Computed values

When BaSr5Al20Si4 (P4/mmm) is calculated with DFT-r2SCAN, the volume per atom is 21.8 Å³ per atom.

We ran DFT-r2SCAN on Cs2Ba5Nb6O21 (R-3m) and found that its volume per atom is 15.6 Å³ per atom.

We ran DFT-r2SCAN on Ag2ZnAlF7 (Imma) and found that its volume per atom is 12.6 Å³ per atom.

In experiments on Ag (Fm-3m), the volume is 17.05 Å³/atom (293 K, diffraction). When fcc silver is calculated with DFT-r2SCAN, the volume per atom is 17.3 Å³ per atom.

We ran DFT-r2SCAN on BaSiO3 (barium metasilicate) (P6_3/mmc) and found that its volume per atom is 12.9 Å³ per atom.

When Ca12Ga8Al3Si12AsN36 (P1) is calculated with DFT-r2SCAN, the volume per atom is 12.0 Å³ per atom.

We ran r²SCAN+rVV10 on ZnI2 (zinc iodide) (P3m1) and found that its volume per atom is 35.7 Å³ per atom.

We ran DFT-r2SCAN on Ru2NbO6 (Pmmn) and found that its volume per atom is 11.0 Å³ per atom.